1. PtMg23N16 [P1]: r2SCANh calculated minimum direct band gap 1.47 eV, mass density 3.32 g cm⁻³
2. Mg20Sb13 [C2/m]: r2SCAN+rVV10 mean atomic volume 28.7 Å^3/atom
3. GaTeI [P21/c]: r2SCAN+D4 formation energy per atom -0.50 eV per atom
4. (010) Mg3S2O12Se surface [Cmcm]: r2SCAN E_vac − E_VBM 8.73 eV
5. RhSn2 [I4/mcm]: r2SCAN mean atomic volume 19.7 Å^3/atom; vs lab value: volume = 19.37 Å³/atom (diffraction)
6. MnP-type MoAs [Pnma], (101) surface: r2SCAN (remark: on (101), nearest to Mo) DFT-r2SCAN reaction barrier for H2 dissociation starting from the free molecule and clean surface 0.02 eV
7. Ni5B4 [P21/m]: revTPSS formation energy per atom -0.33 eV per atom
8. MgSr2TeO6 [R-3], start: r²SCAN: G₀W₀@r2SCAN minimum direct G0W0 band gap (r2SCAN starting point) 5.66 eV, minimum direct gap minus fundamental gap from G0W0 on top of r2SCAN 0.03 eV
9. cobalt(III) oxide [C2/c]: r2SCAN+U+rVV10 formation energy per atom -0.90 eV per atom
10. In24Ba28OSe19 [Cm]: r2SCAN+rVV10 mean atomic volume 33.8 Å^3/atom
11. Pd2K2Se [I4/mmm]: HSE06 calculated band gap 1.18 eV
12. ZrRaO3 [Pm-3m]: r2SCAN+rVV10 magnetic moment 0.00 μB/atom
13. AlCuK2F6 [Fm-3m]: HSE06 calculated minimum direct band gap 3.79 eV
14. Sc2S3 [P-1]: HSE06 calculated band gap 2.18 eV; vs lab value: Sc2S3 (Fddd): band gap = 2.8 eV
15. AlGa2Ge3As3O18 [P321]: r2SCAN+rVV10 bulk modulus 255 GPa
16. LiSb3O8 [P21/c]: r2SCAN elastic shear modulus 90 GPa, Young's modulus E 226 GPa
17. Sc31BaS32 [P4/mmm]: r2SCAN bulk modulus 102 GPa
18. TiLi2Cl6 [R-3]: HSE06 calculated band gap 3.41 eV
19. LaCaGe3 [Fmmm]: r2SCAN mass density 5.08 g cm⁻³, signed distance to the hull of all other phases (positive above) 18 meV/atom, cohesive energy 4.28 eV per atom, total density of states (TDOS) at EF 0.16 per eV per atom
20. dibarium trisilicate [P21/c]: HSE06 mean atomic volume 16.0 Å^3/atom; vs lab value: volume = 15.64 Å³/atom (diffraction)
21. Cd2Cu4MnTi6 [I4/mmm]: r2SCAN mean atomic volume 15.1 Å^3/atom
22. PdNiV [Pmmn]: r2SCAN magnetic moment 0.00 μB/atom
23. Ta3Sc6C8Br [P63/mmc]: r2SCAN particle elongation (Gibbs–Wulff construction) 1, Wulff area fraction of the main facet family 81 %, ⟨γ⟩_Wulff 0.78 J/m²
24. BeK2S2 [Ibam]: the study of doping limits (r2SCAN, against HSE06's band edges) p-type dopability limit above the valence band edge 0.05 eV, n-type pinning energy below the CBM 0.93 eV
25. CaAuBF10 [R-3]: r2SCAN+rVV10 magnetic moment 0.00 μB/atom
26. (110) TaLiTeO6 surface [P42nm]: r2SCAN E_vac − E_VBM 7.87 eV
27. GaAlSb2 [P-4m2]: r2SCAN+rVV10 mass density 4.90 g cm⁻³, signed distance to the hull of all other phases (positive above) 2 meV/atom, cohesive energy 3.31 eV per atom
28. NdKCl4 [P4/mmm]: r2SCAN+rVV10 (remark: 4f moments left out) magnetic moment 0.00 μB/atom
29. (20-21) yttrium fluorosulfide surface [P63/mmc]: r2SCAN+rVV10 (remark: perhaps lowered by a distortion) specific surface energy 0.94 J/m²
30. zinc tin nitride [P3m1]: r2SCAN, without spin-orbit coupling, over all directions CBM effective mass 0.13 m_e
31. Nb8Si11As5 [P4mm]: r2SCAN mean atomic volume 15.9 Å^3/atom
32. Mn2Co5Ir13 [P3m1]: r2SCAN (remark: the magnetic order is undecided) largest atom-resolved magnetic moment 3.41 Bohr magnetons, Js 0.54 T, absolute spin polarisation at the Fermi level 2 %, energy by which FM order is favored over the best competing order -22 meV per magnetic atom